Simulation summary

magnesium titanate (MgTiO3) [C2/m] | PBE | compression modulus 113 GPa; vs experiment: MgTiO3 (R-3): bulk modulus = 161 GPa (single crystal, high-pressure single-crystal X-ray diffraction)
fcc iridium | PBE | N(E) within ~0.4 eV of EF 0.905 states/eV per atom
SnSiO4(110) surface [C2221], 10.5 Å thick | revPBE+D3(BJ) | electron affinity 6.06 eV
WMoS2Te2 [P3m1], Ta substituting for W, 1 in 4 | PET-MAD-S 1.6 (machine-learned potential) (remark: doubtful: it includes the strain energy of another functional's geometry) | substitution energy E_sub -1.31 eV
Ga2In3As5(100) surface [Imm2], 4.2 Å thick | PBE0 | ionization potential 5.95 eV
hcp Hf [P63/mmc], (10-10) surface, 10.9 Å film | PBEsol | surface energy σ 2.06 J m-2
Al3Ga5As8 [P3m1], neutral arsenic-on-gallium antisite (AsGa) (site 2 of 5), 48-atom supercell, referenced to the pure elements | PBEsol (remark: doubtful: it includes the strain energy of another functional's geometry) | defect formation energy 1.92 eV
CdAu2Ca(110) surface [Fm-3m], 9.7 Å thick | PBEsol (remark: doubtful) | N(E) within ~0.2 eV of EF 0.489 states/eV per atom
α-quartz silica(0001) surface, 16.3 Å thick | HSE06@PBE | ionization potential 9.76 eV; vs experiment: SiO2 (amorphous): ionisation energy = 9.4 eV
1T-SnSe2 [P-3m1], sheet, 4 layers | LDA (VWN) | theoretical direct band gap 0.727 eV; vs experiment: bulk SnSe2 (CdI2 type (C6), P-3m1): smallest direct gap = 1.62 eV (direct transition, optical absorption)
RuMo [P-6m2] | PBEsol | cell volume per atom 14.3 A^3/atom
Al5Zn2 [C2/m], germanium incorporated on the aluminum sublattice (GeAl) (next to 6 Al and 6 Zn), 6.67% Ge substitution | PBE | a-axis lattice constant 9.508 Å | cell length b 2.870 Å | lattice parameter c 8.396 Å | mean dopant–neighbour distance over the 12 closest atoms 2.869 Å | relative change in volume per atom 0.646 %
Mo3WS8 [Pmm2], phosphorus incorporated on the sulfur sublattice (PS) (site 3 of 4), on 1 of 16 sublattice sites | PBE (remark: doubtful: it includes the strain energy of another functional's geometry) | substitution energy E_sub 1.71 eV
TaBaS3(10-10) surface [P63/mmc], 11.7 Å thick | PBE (remark: doubtful: it includes the strain energy of another functional's geometry) | surface energy σ 0.21 J m-2
Cu2MgO3 [Pmmn] | PBE | cell volume per atom 10.5 A^3/atom; vs experiment: volume = 9.94 Å³/atom (diffraction)
NiRuSi2(100) surface [P21], 9.1 Å thick | r2SCAN (remark: doubtful: it includes the strain energy of another functional's geometry) | surface energy σ 2.56 J m-2